TaMn12 in Fmm2; r2SCAN; magnetic moment per atom: 0.19 μ_B/atom
V6InSb in Pm-3; r2SCAN; magnetic moment per atom: 0.00 μ_B/atom
Cr2C in P-3m1; r2SCAN; magnetic moment per atom: 0.00 μ_B/atom
FS2SrU in P4/nmm, no. 129; r2SCAN; magnetic moment per atom: 0.00 μ_B/atom
Li6O7Rh2 in P-1, no. 2; r2SCAN; magnetic moment per atom: 0.13 μ_B/atom
F6ReSn in Fm-3m, no. 225; r2SCAN; magnetic moment per atom: 0.00 μ_B/atom
Rb2Rh2S6U in C2/m, no. 12; r2SCAN; magnetic moment per atom: 0.00 μ_B/atom
Ce3Rb4Te8U in R-3m, no. 166; r2SCAN+rVV10; magnetic moment per atom: 0.38 μ_B/atom
MnO6OsPb in P-31c, no. 163; r2SCAN+U; magnetic moment per atom: 0.00 μ_B/atom
BiK4Pu3S8 in R-3m, no. 166; r2SCAN+rVV10; magnetic moment per atom: 0.94 μ_B/atom
calcium iridate in R-3, no. 148; r2SCAN; magnetic moment per atom: 0.00 μ_B/atom [measured: CaIrO3 (Cmcm): saturation moment per atom = 0.008 μB (polycrystal, 5 K, SQUID magnetometry)]
AgAs2La2MnO2 in P-4m2, no. 115; r2SCAN; magnetic moment per atom: 0.50 μ_B/atom